Simulation summary

We ran DD-r2SCANH on Cs2OsO2F4 (C2/m) and found that its theoretical E_gap is 5.6 eV. When TiNbZn2 (P4/mmm) is calculated with r2SCAN-L, the DOS near E_F (about ±0.2 eV) is 0.664 states/eV per atom and the average Fermi velocity is 4.001 10⁵ m/s. We ran r²SCAN on platinum tetrafluoride (Fdd2) and found that its atomic volume is 13 Å3/atom. Experimentally, it has a volume of 12.71 Å³/atom (293 K, diffraction). We ran PBEsol on ordered In0.25Al0.75As0.5Sb0.5 (R3m) and found that its orientationally averaged effective hole mass (harmonic average) is 0.139 m0, its Hill-averaged shear modulus G_H is 30.09 GPa, its Young's modulus E in the Hill approximation is 76.86 GPa, its elastic stiffness c11 is 102.9 GPa and its elastic stiffness c12 is 37.01 GPa. We ran HSE06 on HfAuCu4 (F-43m) (at 8 GPa) and found that its DOS near E_F (about ±0.2 eV) is 0.386 states/eV per atom. When MgZn2S3 (I-4m2) (+1.5% shear strain between [001] and [110]) is calculated with GW (G₀W₀@r2SCAN), the theoretical E_gap is 4.0 eV. We ran r2SCAN+D4 on InPSTe3 (P1) (remark: doubtful) and found that its orientationally averaged electronic relative permittivity ε_r,∞ is 8.924 and its polarization-averaged long-wavelength refractive index is 2.987. When LaAu4 (I4/mmm) is calculated with mBEEF, the DOS near E_F (about ±0.4 eV) is 0.372 states/eV per atom. We ran PET-OMat-S (machine-learned potential) on ordered In0.2Ga0.6Al0.2N (R3m) (biaxially strained by +1.6% in the (0001) plane) (remark: without LO-TO splitting) and found that its highest optical phonon frequency at Γ is 735 cm-1. When Ga2AlP3 (I-4m2) is calculated with r²SCAN (remark: without LO-TO splitting), the highest optical phonon frequency at Γ is 454 cm-1. We ran PBEsol on Sc3AlSi2 (Immm) (+3.38% shear deformation between [100] and [010]) and found that its DOS near E_F (about ±0.2 eV) is 0.588 states/eV per atom, its elastic strain energy is 7.012 meV per atom and its shear stress is 3.629 GPa. We ran PBEsol on Mg6ZnO7 (Immm) and found that its minimum optical phonon frequency ω_min at the Γ point (imaginary modes negative) is 121.2 cm-1, its orientationally averaged electronic relative permittivity ε_r,∞ is 3.424, its lattice thermal conductivity at 300 K, averaged over x, y and z is 19.16 W/(m·K), its average κ_L at 300 K (isotopically pure) is 20.08 W/(m·K) and its polarization-averaged long-wavelength refractive index is 1.851. We ran r²SCAN on Ni3Pd (I4/mmm) (at the lattice parameters of Pt3Pd) (remark: doubtful: the run may have ended in a false, metastable or unconverged electronic or spin state) and found that its minimum optical phonon frequency ω_min at the Γ point (imaginary modes negative) is -275.5 cm-1. We ran PBEsol on ordered In0.5Al0.5P0.25As0.75 (P3m1) ((10-10) biaxial strain, ε_∥ = +2.4%, ε_⊥ = 0) and found that its theoretical E_gap is 0.3 eV. When Ag2ZnSnSe3S (Cm) is calculated with r²SCAN (remark: doubtful: the gap is so narrow that the bands may be inverted), the effective mass of electrons is 0.06 m0. When V2NiSi2 (P4/mbm) (on the lattice of Ti2NiSi2) is calculated with r2SCAN+rVV10, the DOS near E_F (about ±0.2 eV) is 0.820 states/eV per atom. When Sn2Pb3Se2Te3 (R3m) is calculated with revPBE0, the theoretical minimum direct band gap is 1.238 eV. When CaMgC3 (Pmn21) is calculated with HSE06 (remark: doubtful: it includes the strain energy of another functional's geometry), the formation energy from the elements is 0.0 eV/atom. We ran PET-OMat-S+D3(BJ) (machine-learned potential) on TeS2 (R-3m) (+2.4% uniaxial strain along [11-20]) and found that its elastic strain energy is 2.790 meV per atom and its longitudinal stress in uniaxial tension (+) or compression (−) is 1.504 GPa. When TiClI3 (P63mc) (pressurized to 3 GPa) is calculated with HSE06+D3 (remark: without LO-TO splitting), the highest optical phonon frequency at Γ is 475 cm-1. We ran WC+SOC on Zr4HfRu (P4/mmm) and found that its DOS near E_F (about ±0.2 eV) is 1.075 states/eV per atom. When TiNb2Sn (P42/mmc) is calculated with r²SCAN, the formation energy from the elements is -0.2 eV/atom. When BaInAlGe2 (P3m1) is calculated with HSE12s+SOC, the theoretical E_gap is 0.0 eV. We ran r²SCAN on GaAl5N6 (P3m1) (-1% strain applied along the [0001] axis) and found that its lattice parameter a is 3.109 angstrom, its c-axis length is 15.06 angstrom, its volumetric mass density is 3.802 g/cm³, its mean distance to the closest neighbouring atom is 1.884 angstrom, its minimum distance from N to its nearest neighbors is 1.870 angstrom and its distance from N to its farthest first-shell neighbor is 1.949 angstrom.